Computed values

According to DFT (PBEsol), NbRhCo2 in P4/mmm has an electronic DOS in a window of about ±0.2 eV centered on the Fermi energy of 0.858 states/eV per atom, a mean carrier speed at the Fermi energy of 3.150 10⁵ m/s, a Hill-averaged shear modulus G_H of 149.8 GPa, a polycrystalline Young's modulus (Hill) of 378.7 GPa, an elastic stiffness c11 of 416.6 GPa and an elastic stiffness c12 of 206.1 GPa.

According to MS-B86bl, tetragonal Ti2Ru3Al in #123 ((001)-plane biaxial strain: +3.6%, cell clamped out of plane) (remark: doubtful) has an electronic DOS in a window of about ±0.2 eV centered on the Fermi energy of 0.491 states/eV per atom.

At the BLYP level, trigonal CdSe in #152 shows a lowest zone-centre optic mode frequency (negative when imaginary) of 15.36 1/cm.

According to r2SCAN-L, trigonal Rh2CuAl9 in #164 has an average volume per atom of 14.4 Å^3/atom.

At the evGW@r2SCAN level, monoclinic CaN2Cl2 in #12 (under biaxial strain of +0.8% in the (001) plane) shows a calculated minimum direct band gap of 11.09 eV.

According to HSE03, cubic Fr2AgGaF6 in #225 has an isotropic Poisson ratio (VRH) of 0.414.

According to hybrid DFT (HSE06), cubic MgLaYAl in #216 (remark: without LO-TO splitting) has an ω_max(Γ) of 219 1/cm.

According to DFT (PBEsol), trigonal ordered Ba0.5Sr0.5CuSi in #164 has an enthalpy of formation of -0.32 eV/atom.

According to DFT (r2SCAN), trigonal Bi3Sb2Te in #164 (remark: without LO-TO splitting) has an ω_max(Γ) of 126 1/cm.

At the DFT (r2SCAN) level, tetragonal CdSiN2 in #122 (under biaxial strain of -0.75% in the (001) plane) shows a cell length a of 4.776 Å, a cell parameter along the c axis of 8.249 Å, a ρ_calc of 5.949 g/cm³, a mean nearest-neighbor separation of 1.878 Å, a distance from nitrogen to the closest atom in its first coordination shell of 1.745 Å and a longest N–X distance (X = first-shell neighbor) of 1.745 Å.

At the MACE-MPA-0 (machine-learned potential) level, rhombohedral NiCoO2 in #166 (under biaxial strain of +3.6% in the (0001) plane) shows a lowest zone-centre optic mode frequency (negative when imaginary) of 129.3 1/cm.

According to DFT (r2SCAN), trigonal ordered Zr0.5Ti0.5O in #150 has an electronic DOS in a window of about ±0.4 eV centered on the Fermi energy of 0.140 states/eV per atom, a max. Γ phonon freq. (computed cell) of 591.6 1/cm and an excess enthalpy over a mechanical mixture of P-62m TiO and P-62m ZrO of 41.02 meV atom⁻¹.

According to DFT (r2SCAN), trigonal Ba2SrS3 in #164 has a Debye temperature from elastic constants of 276.8 K.

At the r2SCAN+rVV10 level, Zr6CB5 in P4/mmm shows an electronic DOS in a window of about ±0.4 eV centered on the Fermi energy of 0.521 states/eV per atom.

At the DFT (PBEsol) level, Ba4Li3AgAs4 in Imm2 (on the lattice of Ba4Li3AgP4) shows a lowest zone-centre optic mode frequency (negative when imaginary) of 69.13 1/cm.

At the DFT (PBEsol) level, orthorhombic RbTe in #55 (remark: doubtful) shows an average high-frequency dielectric constant of 6.856 and a n_avg (long-wavelength limit, mean over directions) of 2.618.

According to DFT (r2SCAN), Cs3Ag2I in P4/mmm has an enthalpy of formation of -0.56 eV/atom.

At the DFT (PBEsol) level, rock-salt GaP in #225 shows a bulk modulus of 100 GPa. Experiment gives GaP (zincblende, F-43m) a bulk modulus of 88 GPa.

At the DFT (r2SCAN) level, rhombohedral SrTiBr6 in #166 shows an average volume per atom of 41.1 Å^3/atom.

At the DFT (r2SCAN) level, tetragonal Ga2AlBN4 in #111 (under +1.5% shear between [100] and [001]) shows an energy difference ΔE with respect to the unstrained lattice of 1.351 meV atom⁻¹ and a shear stress τ of 2.977 GPa.

According to PET-OMat-S (machine-learned potential), rhombohedral ordered ZrSi1.5Ge0.5C2 in #160 (at 6 GPa) (remark: without LO-TO splitting) has an ω_max(Γ) of 808 1/cm.

At the PBEsol+D3(BJ) level, orthorhombic Cu2SnS3 in #44 (under biaxial strain of -2% in the (001) plane) shows a calculated band-gap energy of 0.00 eV.

At the rVV10 level, Sc2SiGeSe6 in R3 (-4.5% biaxial strain in the (0001) plane) shows a calculated minimum direct band gap of 1.081 eV.

At the MACE-MPA-0 (machine-learned potential) level, h-TiAl2 shows an average volume per atom of 15.8 Å^3/atom. In experiments on TiAl2 (Cmmm), the volume is 16.09 Å³/atom (diffraction).

According to hybrid DFT (HSE06), Cu3Sb in I4/mmm (on the lattice of Ni3Sb) has an electronic DOS in a window of about ±0.2 eV centered on the Fermi energy of 0.255 states/eV per atom and a mean carrier speed at the Fermi energy of 8.763 10⁵ m/s.

According to SevenNet-0 (machine-learned potential), CdPbS2 in P4/mmm (remark: without LO-TO splitting) has an ω_max(Γ) of 168 1/cm.

According to AM05, orthorhombic V2Rh3 in #71 has an average volume per atom of 13.3 Å^3/atom.

At the optB86b-vdW level, Rb2LaScS4 in P-3m1 (on the lattice of Rb2YScS4) shows a calculated band-gap energy of 1.84 eV.

At the WC level, hexagonal Zr3IrZnNiAl3 in #174 shows an enthalpy of formation of -0.71 eV/atom.

At the optPBE-vdW level, orthorhombic ordered Ga0.5Al0.5BSb2 in #25 (remark: without LO-TO splitting) shows an ω_max(Γ) of 493 1/cm.

According to r2SCAN+D3(BJ), rhombohedral Na2ZrCl6 in #148 has an average volume per atom of 25.6 Å^3/atom.

At the hybrid DFT (HSE06) level, ScRh2CuB in P4/mmm shows an electronic DOS in a window of about ±0.2 eV centered on the Fermi energy of 0.211 states/eV per atom, an elastic stiffness c11 of 375.5 GPa, an elastic stiffness c12 of 148.3 GPa, an elastic stiffness c13 of 79.36 GPa, an elastic stiffness c33 of 336.8 GPa and an elastic stiffness c44 of -2.84 GPa.